First-principles data

Ag4Si in P-421c, tetragonal
functional: DFT (PBEsol)
lattice parameter a: 5.414 angstrom
c-axis lattice parameter: 5.707 angstrom
mass density: 9.124 g/cm^3
average nearest-neighbor distance ⟨dNN⟩: 2.513 angstrom
minimum interatomic distance: 2.513 angstrom

US2O9 in P-1, triclinic
functional: DFT (PBEsol)
lattice parameter a: 6.612 angstrom
cell length b: 6.878 angstrom
c-axis lattice parameter: 8.105 angstrom
observed: a = 6.478, b = 6.842, c = 8.001 Å (on the paper's own axes)

UNi2P2 in I4/mmm, tetragonal
functional: DFT (PBEsol)
lattice parameter a: 3.709 angstrom
c-axis lattice parameter: 9.852 angstrom
mass density: 10.23 g/cm^3
average nearest-neighbor distance ⟨dNN⟩: 2.377 angstrom
minimum interatomic distance: 2.252 angstrom

Fe3Ni5 in Cmmm, orthorhombic, Mo_Fe defect (next to 4 Fe and 8 Ni), 1 in every 12 substituted
functional: r2SCAN meta-GGA
remark: doubtful
lattice parameter a: 7.116 angstrom
cell length b: 7.106 angstrom
c-axis lattice parameter: 3.525 angstrom
average distance from the impurity site to the 12 nearest atoms: 2.543 angstrom
atomic volume change ΔΩ/Ω0: 1.092 %